Calculated properties

AlIn2As2Sb in Imm2, (010) facet, 6.5 Å thick / SevenNet-0+D3(BJ) (machine-learned potential) / surface formation energy: 0.63 J/m2
SnPt2S6 in P-31m / r2SCAN+rVV10 / atomic volume: 21.0 Å^3/atom
lanthanum titanium bismuth oxide (LaTi2BiO6) in R32, Cl incorporated on the O sublattice (Cl_O) (3-fold site), site fraction 1/18 / r²SCAN / substitutional energy: 3.21 eV
manganese phosphide (MnP) in Pnma / r²SCAN / electronic DOS in a window of about ±0.2 eV centered on the Fermi energy: 0.443 states/eV per atom / electron spin polarization in an energy window around EF: -49.43 % / largest atomic spin magnetic moment: 1.723 Bohr magnetons [measured: ordered moment = 1.3 μB (for Mn)]
titanium vanadium cobalt silicide (TiVCo2Si2) in Pmn21, (100) facet, 5.4 Å thick / DFT-LDA / E_vac − EF: 4.88 eV
aluminum selenide (AlSe) in C2/m, two-dimensional structure, 2-layer / DFT-LDA / electron affinity χ: 3.84 eV
MoSeTe in P3m1 / rev-vdW-DF2 / cell length a: 3.417 Å / c-axis length: 27.05 Å
cooperite (PtS), As incorporated on the S sublattice (As_S), -0.75% (001) epitaxial strain, dopant fraction 1/16 / GGA-PBEsol / substitutional energy: 1.34 eV
potassium sodium nickel fluoride (KNaNiF6) in F-43m / PET-MAD-S 1.6 (machine-learned potential) / G_VRH: 12.32 GPa / VRH Young's modulus: 32.31 GPa / Γ-point frequency of the computational cell's topmost phonon branch: 660.0 cm^-1 / ν_VRH: 0.311 / longitudinal sound speed in the polycrystalline material: 3.716 km/s / S-wave velocity of the polycrystalline material: 1.946 km/s
Ge4H, two-dimensional structure, H → Br in the outermost H layer / SCAN / electron affinity χ: 5.27 eV
KCs3P2O6F2 in Pmn21 / r²SCAN / mean separation ⟨d⟩ between cesium and its 7 closest neighbors: 3.148 Å
C40 WSi2, (0001) facet, 6.6 Å thick / rVV10 / E_vac − EF: 4.56 eV [measured: WSi2 (I4/mmm): work function = 4.62 eV]
Li3PSe4 in I-42m / RPBE+D3 / average high-frequency dielectric constant: 4.965 / long-wavelength refractive index n∞ averaged over polarisation directions: 2.228
Ge6SiC in P3m1, (11-20) facet, 7.6 Å thick / PET-OMAD-S (machine-learned potential) / surface formation energy: 0.84 J/m2
Fe in Fm-3m / DFT-LDA (remark: doubtful) / electronic DOS in a window of about ±0.2 eV centered on the Fermi energy: 1.606 states/eV per atom / average band velocity magnitude at EF: 3.786 10⁵ m/s
BaCaGa4O8 in Imm2, neutral Ga vacancy, 28-atom cell / DFT-LDA / total spin magnetic moment of the cell: 3 Bohr magnetons / largest atomic spin magnetic moment: 0.380 Bohr magnetons
Co-Fe compound CoFe in Cmmm, (010) facet, 4.0 Å thick / GGA-PBE / electronic DOS in a window of about ±0.2 eV centered on the Fermi energy: 0.858 states/eV per atom / electron spin polarization in an energy window around EF: -66.54 % / largest atomic spin magnetic moment: 2.827 Bohr magnetons
Mg3SeTe2 in C2/m, Cl incorporated on the Se sublattice (Cl_Se), x_Cl = 12.5% / r²SCAN / cell length a: 21.34 Å / length of lattice vector b: 4.113 Å / c-axis length: 7.100 Å / average bond length at the dopant site (6 nearest neighbors): 3.015 Å / relative variation of the volume per atom: 0.801 %
magnesium zinc selenide (MgZnSe2) in P3m1, (11-20) facet, 8.2 Å thick / AM05 / electron affinity χ: 3.55 eV
In2AsSb in Pmn21, (100) facet, 9.1 Å thick / PBE+D3(BJ) / electron affinity χ: 3.89 eV
TaW2SnSe3S5 in P3m1, neutral Se vacancy (next to 3 Ta), 48-atom cell / PBE+D3(BJ) / electronic DOS in a window of about ±0.4 eV centered on the Fermi energy: 0.258 states/eV per atom
SiGe in Iba2, neutral Ge on the Si site (Ge_Si), 32 atoms/cell / GFN1-xTB (tight binding) / electronic DOS in a window of about ±0.4 eV centered on the Fermi energy: 0.192 states/eV per atom
Al2CuSiN4 in P-6m2 / GGA-PBE / electronic DOS in a window of about ±0.4 eV centered on the Fermi energy: 0.174 states/eV per atom
sodium lithium gallium arsenide (Na2LiGaAs2) in Cmce, Si incorporated on the As sublattice (Si_As) (site 1 of 2), site fraction 1/8 / BLYP+D3 (remark: doubtful: the moment doesn't fit the electron count, so bands are partly filled on this k-mesh) / total spin magnetic moment of the cell: 0.705 Bohr magnetons / largest atomic spin magnetic moment: 0.266 Bohr magnetons